Task: estimate the PBE result for ZnSO<sub>4</sub> in F-43m, No. 216 (at a pressure of 1.5 GPa).
Answer: atomic volume 19.8 Å3/atom
Measurements on ZnSO4 (Pnma) at ambient pressure find a volume of 11.48 Å³/atom (diffraction).

Task: estimate the r²SCAN result for GeFCl in P4/nmm, No. 129.
Answer: atomic volume 17.2 Å3/atom

Q: What does r²SCAN give for Rb2HfI6 in Fm-3m?
A: The atomic volume is 44.0 Å3/atom.

Q: What does PBE+D3 give for GaInSb<sub>2</sub> in P3m1, No. 156 (under biaxial strain of +2% in the (0001) plane)?
A: The atomic volume is 33.4 Å3/atom.

Task: estimate the PET-OMAD-S+D3(BJ) (machine-learned potential) result for 4H-SiC in P6<sub>3</sub>mc, No. 186 (under biaxial strain of +2.4% in the (0001) plane).
Answer: atomic volume 10.6 Å3/atom
Experimentally, unstrained SiC (R3m) has a volume of 10.35 Å³/atom (diffraction).

Task: estimate the PBE result for Ag.
Answer: atomic volume 17.8 Å3/atom
In the lab, it shows a volume of 17.06 Å³/atom (diffraction).

Task: estimate the LDA result for zinc-blende HgSe in F-43m.
Answer: atomic volume 28.0 Å3/atom
In experiments on it, the volume is 28.15 Å³/atom (diffraction).

Q: What does PET-OMat-S (machine-learned potential) give for CdCuMn<sub>2</sub>Sb<sub>2</sub> in R3m, No. 160?
A: The atomic volume is 22.1 Å3/atom.

Q: What does SevenNet-l3i5 (machine-learned potential) give for Co in Fm-3m, No. 225?
A: The atomic volume is 10.9 Å3/atom.
Experimentally, Co (Fm-3m) has a volume of 11.17 Å³/atom (diffraction).

Q: What does PBEsol give for MnOsO<sub>4</sub> in Cmmm, No. 65?
A: The atomic volume is 9.8 Å3/atom.

Q: What does r²SCAN give for ZnCdSn<sub>2</sub>O<sub>4</sub> in P4/mmm, No. 123?
A: The atomic volume is 14.0 Å3/atom.

Task: estimate the EAM (force field) result for ZrCu in R-3m, No. 166 (remark: doubtful: it relaxed to a cell whose proportions differ from the given one's by over 8%).
Answer: atomic volume 17.2 Å3/atom

Q: What does MACE-MPA-0 (machine-learned potential) give for In4NP2As in R3m?
A: The atomic volume is 24.4 Å3/atom.

Task: estimate the PBE result for Bi<sub>2</sub>GaTl in P4/mmm, No. 123 (at a pressure of 3 GPa).
Answer: atomic volume 27.7 Å3/atom

Task: estimate the Stillinger-Weber (force field) result for ZnCd<sub>3</sub>S<sub>4</sub> in P-43m, No. 215.
Answer: atomic volume 23.5 Å3/atom

Task: estimate the r2SCAN+rVV10 result for Ti3NbSi2Ge2 in Pmmm (at 16 GPa).
Answer: atomic volume 14.1 Å3/atom

Q: What does LDA give for WCrSi4 in Cmmm?
A: The atomic volume is 12.5 Å3/atom.

Q: What does PBE give for beta-cristobalite SiO<sub>2</sub> in Fd-3m, No. 227?
A: The atomic volume is 17.3 Å3/atom.
When it is measured, the volume is 15.04 Å³/atom (diffraction).

Task: estimate the r²SCAN result for TlKBr<sub>2</sub> in P-3m1, No. 164.
Answer: atomic volume 36.8 Å3/atom

Task: estimate the MACE-MPA-0 (machine-learned potential) result for pyrite-type FeTe2 in Pa-3.
Answer: atomic volume 20.3 Å3/atom
As measured, FeTe2 (Pnnm) has a volume of 21.44 Å³/atom (diffraction).

Task: estimate the PET-MAD-S 1.6 (machine-learned potential) result for GaBP<sub>2</sub> in P-4m2, No. 115 (under biaxial strain of -2% in the (001) plane).
Answer: atomic volume 15.2 Å3/atom

Task: estimate the LDA result for Li<sub>2</sub>Cl<sub>3</sub> in R-3c, No. 167.
Answer: atomic volume 17.3 Å3/atom

Task: estimate the PBE result for AlInSb<sub>2</sub> in P-4m2, No. 115 (uniaxial strain ∥ [100]: -0.5%).
Answer: atomic volume 32.8 Å3/atom

Task: estimate the GFN1-xTB (tight binding) result for InB3N2As2 in P3m1.
Answer: atomic volume 12.5 Å3/atom

Q: What does PBE give for Y₂HfTiO₇ in Cm (P = 5 GPa)?
A: The atomic volume is 12.4 Å3/atom.

Task: estimate the PBEsol result for AlNaSiO<sub>4</sub> in P6<sub>3</sub>, No. 173.
Answer: atomic volume 14.1 Å3/atom
Experiment gives AlNaSiO4 (P32) a volume of 13.44 Å³/atom (300 K, diffraction).

Q: What does vdW-DF-cx give for delta′-NbN (at a pressure of 20 GPa)?
A: The atomic volume is 10.0 Å3/atom.
Experiment gives NbN (P63/mmc) at ambient pressure a volume of 10.55 Å³/atom (diffraction).

Task: estimate the PBEsol result for LaAgOS in P3m1.
Answer: atomic volume 21.4 Å3/atom
Measurements on LaAgOS (P4/nmm) find a volume of 18.53 Å³/atom (diffraction).

Task: estimate the LDA result for Cd<sub>3</sub>SnBr<sub>8</sub> in P-6m2, No. 187.
Answer: atomic volume 30.1 Å3/atom

Task: estimate the PBEsol result for Pt<sub>2</sub>GeSi in P2<sub>1</sub>/m, No. 11.
Answer: atomic volume 15.5 Å3/atom

Task: estimate the PBE result for NiZrGe<sub>2</sub> in Pmn2<sub>1</sub>, No. 31 (under biaxial strain of +1% in the (001) plane).
Answer: atomic volume 16.8 Å3/atom

Q: What does PBE give for Ag<sub>2</sub>BaSe<sub>2</sub> in I4/mmm, No. 139 (under biaxial strain of +1% in the (001) plane)?
A: The atomic volume is 25.8 Å3/atom.